Calculated properties

compound  space group  case  functional  cell volume per atom [Å³/atom]  experimental value
Ta2W4Mo  R-3m, rhombohedral  -  EAM (force field)  16.4  -
Ga3Al4P6As  R3m, rhombohedral  +3.6% (0001) biaxial strain  PBEsol  21.8  -
In3AlNAs3  P3m1  -  r²SCAN  23.6  -
CoIn2  Fddd, orthorhombic  pressurized to 10 GPa  r²SCAN  16.6  CoIn2 (Fddd) at ambient pressure: volume = 18.46 Å³/atom (diffraction)
TaAg8  I4/mmm, tetragonal  pressurized to 4 GPa  GFN1-xTB (tight binding)  17.9  -
CaAuGa6  P4/mmm  -1.5% biaxial strain in the (001) plane  MACE-MPA-0 (machine-learned potential)  20.3  -
Co5CuAl4  P4/mmm, tetragonal  -  PBEsol  11.2  -
Ag2UO4  I4/mmm  -  rVV10+U  16.0  -
Cs4PtO4  C2/m, monoclinic  +3% (001) biaxial strain  PBEsol  24.5  -
Co2MnGa  Pm-3m  -  r²SCAN  11.7  -
Y5Nb2O12  C2/m, monoclinic  -1% (001) biaxial strain  PBEsol  13.0  -
Cs4Pb4I3Cl9  Pm, monoclinic  -  PBEsol  35.8  -